HfSnGe2O8 in Cmm2 by LDA → mean atomic volume 10.6 Å³ per atom
tetragonal KCaI<sub>3</sub> in No. 127 by PW91 → mean atomic volume 44.7 Å³ per atom
double perovskite La<sub>2</sub>CrFeO<sub>6</sub> in No. 148, -3% uniaxial strain parallel to [1-100] by MACE-MPA-0+D3(BJ) (machine-learned potential) → mean atomic volume 12.1 Å³ per atom
monoclinic ordered SnS<sub>1.25</sub>Se<sub>0.75</sub> in No. 8, -2.4% uniaxial strain parallel to [010] by PBEsol → mean atomic volume 23.9 Å³ per atom
monoclinic ordered Ga<sub>1.5</sub>Al<sub>0.5</sub>O<sub>3</sub> in No. 8, -2% uniaxial strain parallel to [010] by GFN1-xTB (tight binding) → mean atomic volume 11.0 Å³ per atom
orthorhombic ordered W<sub>0.5</sub>Mo<sub>0.5</sub>N in No. 58, (001) biaxial strain, ε = -1.6% by PBE → mean atomic volume 10.0 Å³ per atom
cubic Laves phase TaCr<sub>2</sub> by PBE → mean atomic volume 13.9 Å³ per atom [expt.: TaCr2 (P63/mmc): volume 14.11 Å³/atom (diffraction)]
rock-salt TiC in Fm-3m, +2% biaxial strain in the (111) plane by GFN1-xTB (tight binding) → mean atomic volume 10.0 Å³ per atom [expt.: unstrained TiC (Fm-3m): volume 10.13 Å³/atom (diffraction)]
tetragonal RbAu<sub>4</sub>In<sub>2</sub> in No. 140, +0.8% uniaxial strain parallel to [001] by r2SCAN → mean atomic volume 23.8 Å³ per atom [expt.: unstrained RbAu4In2 (I4/mcm): volume 23.06 Å³/atom (293 K, diffraction)]
tetragonal FeCo<sub>2</sub>Ni in No. 123, +2% uniaxial strain parallel to [100] by PET-OMat-S (machine-learned potential) → mean atomic volume 11.1 Å³ per atom
trigonal Sn<sub>3</sub>GeS<sub>4</sub>Se<sub>4</sub> in No. 164 by PET-OMAD-S+D3(BJ) (machine-learned potential) → mean atomic volume 21.5 Å³ per atom
rhombohedral Si<sub>3</sub>C in No. 160 by MACE-MPA-0 (machine-learned potential) → mean atomic volume 14.7 Å³ per atom
TiAl3N4 in P-43m, at 4 GPa by PET-MAD-S 1.6 (machine-learned potential) → mean atomic volume 10.7 Å³ per atom
In2NiSn in P3m1, at 2 GPa by MACE-MPA-0 (machine-learned potential) → mean atomic volume 21.7 Å³ per atom
Mo2S3Se in Pmc21 by rev-vdW-DF2 → mean atomic volume 18.9 Å³ per atom
Ba3ZrTi2O9 in P4mm, +1% uniaxial strain along [001] by PBEsol → mean atomic volume 13.4 Å³ per atom
trigonal Hf<sub>2</sub>W<sub>2</sub>AlC<sub>3</sub> in No. 164 by PBE → mean atomic volume 13.4 Å³ per atom
Lu2TaNbO8 in P2, +1.2% biaxial strain in the (010) plane by MACE-MPA-0 (machine-learned potential) → mean atomic volume 12.2 Å³ per atom
tetragonal Ba<sub>2</sub>HfPbO<sub>6</sub> in No. 123 by PBE → mean atomic volume 15.7 Å³ per atom
orthorhombic ordered Hf<sub>0.75</sub>Zr<sub>0.25</sub>N in No. 65, pressurized to 3 GPa by PBE → mean atomic volume 11.7 Å³ per atom
monoclinic Cd<sub>2</sub>FeGaO<sub>5</sub> in No. 9 by PBE+U → mean atomic volume 12.7 Å³ per atom
monoclinic ordered Hf<sub>0.5</sub>Zr<sub>0.5</sub>O<sub>2</sub> in No. 7 by PBEsol → mean atomic volume 11.1 Å³ per atom
defect chalcopyrite HgAl<sub>2</sub>Te<sub>4</sub>, pressurized to 1 GPa by MACE-MPA-0 (machine-learned potential) → mean atomic volume 33.0 Å³ per atom
tetragonal SnSi<sub>2</sub>C<sub>3</sub> in No. 119, (001) biaxial strain, ε = +2.4% by SCAN → mean atomic volume 12.4 Å³ per atom
rhombohedral HAsTe<sub>3</sub> in No. 148 by PBEsol → mean atomic volume 22.7 Å³ per atom
trigonal ordered NbS<sub>0.25</sub>Se<sub>1.75</sub> in No. 156, (0001) biaxial strain, ε = -1% by PBE+D3(BJ) → mean atomic volume 20.0 Å³ per atom
trigonal Cs<sub>2</sub>HfF<sub>6</sub> in No. 164 by PBEsol → mean atomic volume 19.2 Å³ per atom [expt.: volume 19.65 Å³/atom (diffraction)]
theta-TaN in No. 187 by BLYP → mean atomic volume 11.3 Å³ per atom [expt.: volume 10.78 Å³/atom (diffraction)]
orthorhombic WTiO<sub>4</sub> in No. 47, (100) biaxial strain, ε = +1.5% by vdW-DF2 → mean atomic volume 11.8 Å³ per atom
orthorhombic GaAlPSb in No. 25 by r2SCAN → mean atomic volume 24.5 Å³ per atom
rhombohedral Ga<sub>2</sub>Al<sub>3</sub>P<sub>2</sub>As<sub>3</sub> in No. 160 by PET-MAD-S 1.6 (machine-learned potential) → mean atomic volume 21.9 Å³ per atom
orthorhombic ordered TaSi<sub>0.5</sub>Ge<sub>0.5</sub> in No. 47, pressurized to 3 GPa by PBE → mean atomic volume 16.2 Å³ per atom